Within PBE, YScSeS (#186) is found to have an average volume per atom of 20.8 Å3/atom.
Within r²SCAN, NaLiAl2S4 (#7) is found to have an average volume per atom of 21.5 Å3/atom.
CuPt11O16 (#111) was studied in r²SCAN, where its average volume per atom equals 12.3 Å3/atom.
Within r2SCAN+rVV10, BaPbBr4 (#11) is found to have an average volume per atom of 31.9 Å3/atom.
K2Li3Mn3O8 (C2) was studied in r2SCAN+U, where its average volume per atom equals 14.6 Å3/atom.
KBi2 (Fd-3m) was studied in r2SCAN+rVV10, where its average volume per atom equals 35.2 Å3/atom.
MoSiO5 (P4/nmm) was studied in r²SCAN, where its average volume per atom equals 12.3 Å3/atom.
Within r2SCAN+rVV10, RaAl2Te4 (#70) is found to have an average volume per atom of 36.9 Å3/atom.
Within r2SCAN+rVV10, KI (#194) is found to have an average volume per atom of 53.9 Å3/atom. When KI (Fm-3m) is measured, the volume is 43.78 Å³/atom (diffraction).
Within r²SCAN, MnVF6 (#148) is found to have an average volume per atom of 12.9 Å3/atom.
Within r2SCAN+rVV10, Ta2Se (#129) is found to have an average volume per atom of 18.9 Å3/atom. Experiment gives it a volume of 18.67 Å³/atom (diffraction).
K3Ca2H7 (#139) was studied in r²SCAN, where its average volume per atom equals 18.8 Å3/atom.
TlBiO2 (#15) was studied in PBE, where its average volume per atom equals 24.6 Å3/atom.
GaHfTe (P4/nmm) was studied in PBE, where its average volume per atom equals 21.7 Å3/atom.
Cs3Au3P2 (#166) was studied in r²SCAN, where its average volume per atom equals 32.7 Å3/atom.
CmTiTa3C5 (#160) was studied in r²SCAN, where its average volume per atom equals 11.8 Å3/atom.
AgAuP3 (C2/m) was studied in r²SCAN, where its average volume per atom equals 19.3 Å3/atom.
Within r2SCAN+U, Li2NiAlO4 (P2/m) is found to have an average volume per atom of 8.2 Å3/atom.
Within HSE06+D3, Au3SBr (#160) is found to have an average volume per atom of 24.4 Å3/atom.
δ-RbPbI3 was studied in r²SCAN, where its average volume per atom equals 44.3 Å3/atom.
BaCaIrH5 (#129) was studied in r²SCAN, where its average volume per atom equals 14.1 Å3/atom.
NaLiGeO3 (#8) was studied in r²SCAN, where its average volume per atom equals 12.5 Å3/atom.
Zr5BeGe3 (P63/mcm) was studied in r²SCAN, where its average volume per atom equals 18.3 Å3/atom.
GeAs2Te4 (#166) was studied in r2SCAN+rVV10, where its average volume per atom equals 28.0 Å3/atom.